Calculated properties

Formula & Symmetry & Case & Theory & Volume [A^3/atom] & lab value \\
\hline
GeTiO₃ & Amm2, No. 38 & under 4 GPa pressure & PBE & 12 & - \\
Sn₂NiCu₅ & Pm, No. 6 & +1.6% [001] uniaxial strain & PET-OMat-S (machine-learned potential) & 14 & - \\
tiemannite (HgSe) & - & - & Stillinger-Weber (force field) & 28 & volume = 28.07 Å³/atom (diffraction) \\
Al₂CuAg & P3̄m1, No. 164 & - & AM05 & 17 & - \\
LaRbAsCl & R3m, No. 160 & -0.5% (0001) biaxial strain & SevenNet-0 (machine-learned potential) & 34 & - \\
MnSrF₄ & I4/mcm, No. 140 & - & CHGNet 0.3.0 (machine-learned potential) & 15 & - \\
wurtzite ZnS & P63mc & - & PBE & 20 & volume = 19.81 Å³/atom (diffraction) \\
InGaZnO4 & R3m & +1% biaxial strain in the (0001) plane & PBE & 12 & - \\
ZrSiC₂ & R3m, No. 160 & +1.2% (0001) biaxial strain & PET-MAD-S 1.6 (machine-learned potential) & 14 & - \\
ordered PbS₀.₂Te₀.₈ & I4/mmm, No. 139 & under 2 GPa pressure & PET-OMat-S (machine-learned potential) & 32 & - \\
defect chalcopyrite CdIn2Te4 & I-4 & - & PBEsol & 35 & volume = 34.10 Å³/atom (diffraction) \\
Al₄CuRu & Cmmm, No. 65 & +1% (100) biaxial strain & PET-MAD-S 1.6 (machine-learned potential) & 14 & - \\
B1 AlN & - & under 3 GPa pressure & MEAM (force field) & 8 & AlN (P63mc) at ambient pressure: volume = 10.43 Å³/atom (diffraction) \\
ZrTiH2 & Pm & - & PBE & 12 & - \\
ordered Ga₀.₈Al₀.₂N & I4̄m2, No. 119 & - & r²SCAN & 11 & - \\
NbTa₂HfSi₄ & Pmm2, No. 25 & - & PET-MAD-S 1.6 (machine-learned potential) & 16 & - \\
rhombohedral perovskite CoLaO₃ & - & - & PBEsol & 11 & CoLaO3 (Pm-3m): volume = 11.15 Å³/atom (diffraction) \\
α-LiAlO2 & R-3m & +0.5% biaxial strain in the (0001) plane & PBEsol & 8 & unstrained LiAlO2 (P41212): volume = 10.43 Å³/atom (345 K, diffraction) \\
WPt & Pmma & -2% biaxial strain in the (100) plane & PBE & 15 & - \\
PaYBa₂O₆ & Fm3̄m, No. 225 & under 2.5 GPa pressure & LDA & 16 & - \\
SnHfGe₂O₈ & I4̄, No. 82 & +1.6% [001] uniaxial strain & SevenNet-l3i5 (machine-learned potential) & 11 & - \\
ordered YGaAl₀.₅In₀.₅N₃ & P1, No. 1 & +0.75% [001] uniaxial strain & PET-OMAD-S (machine-learned potential) & 14 & - \\
ordered Sn₀.₅Si₀.₅O₂ & F222, No. 22 & -1% (001) biaxial strain & PBE & 18 & - \\
cubic ZrBaO₃ & - & -2% (111) biaxial strain & optB88-vdW & 15 & unstrained ZrBaO3 (Pm-3m): volume = 14.73 Å³/atom (diffraction) \\